{"compound": "Sr3AsClBr2", "space_group": "P4/mmm", "method": "r2SCAN", "atomic volume [Å^3/atom]": 34.1}
{"compound": "W3As4", "space_group": "I4/mmm", "method": "r2SCAN+SOC", "atomic volume [Å^3/atom]": 16.2}
{"compound": "Nb2Co2SiGe", "space_group": "P-4m2", "system": "-1.2% uniaxial strain along [001]", "method": "HSE06", "atomic volume [Å^3/atom]": 14.5}
{"compound": "Ca2Ag", "space_group": "I4/mmm", "method": "PET-OMAD-S (machine-learned potential)", "atomic volume [Å^3/atom]": 29.7}
{"compound": "HfRe2S3Se2Te", "space_group": "Cm", "system": "-2.4% biaxial strain in the (001) plane", "method": "r2SCAN+rVV10", "atomic volume [Å^3/atom]": 20.1}
{"compound": "ZnBH5", "space_group": "C2/c", "method": "PBEsol", "atomic volume [Å^3/atom]": 8.0}
{"compound": "2H-TaS2", "method": "optB88-vdW", "atomic volume [Å^3/atom]": 19.7, "experiment": "volume 19.18 Å³/atom (diffraction)"}
{"compound": "C4H7BrINS2", "space_group": "Cc", "method": "r2SCAN", "atomic volume [Å^3/atom]": 14.8, "experiment": "volume 14.56 Å³/atom (293 K, diffraction)"}
{"compound": "PbS", "space_group": "I4/mmm", "method": "r2SCAN+rVV10", "atomic volume [Å^3/atom]": 26.3, "experiment": "PbS (Fm-3m): volume 25.98 Å³/atom (200 K, diffraction)"}
{"compound": "C2H6Hg", "space_group": "P21/c", "system": "at 2 GPa", "method": "PET-MAD-S 1.6+D3(BJ) (machine-learned potential)", "atomic volume [Å^3/atom]": 9.2}
{"compound": "Mg2Pd2TeSeO12", "space_group": "C2", "method": "MACE-MPA-0 (machine-learned potential)", "atomic volume [Å^3/atom]": 11.5}
{"compound": "Ag8CuSn3", "space_group": "P3m1", "method": "r2SCAN+SOC", "atomic volume [Å^3/atom]": 19.4}
{"compound": "HfTi2PdNi3P4", "space_group": "Pm", "system": "-1% biaxial strain in the (001) plane", "method": "r2SCAN", "atomic volume [Å^3/atom]": 14.0}
{"compound": "AgHg2GaTe4", "space_group": "I-42m", "system": "-1.5% biaxial strain in the (001) plane", "method": "r2SCAN", "atomic volume [Å^3/atom]": 32.7}
{"compound": "ordered Sn0.5Ge0.2Si0.3", "space_group": "R3m", "method": "LDA", "atomic volume [Å^3/atom]": 27.3}
{"compound": "Cl", "space_group": "Fmmm", "method": "PET-MAD-S 1.6+D3(BJ) (machine-learned potential)", "remark": "doubtful: it relaxed to a cell whose proportions differ from the given one's by over 8%", "atomic volume [Å^3/atom]": 28.2, "experiment": "Cl (Cmce): volume 29.12 Å³/atom (160 K, diffraction)"}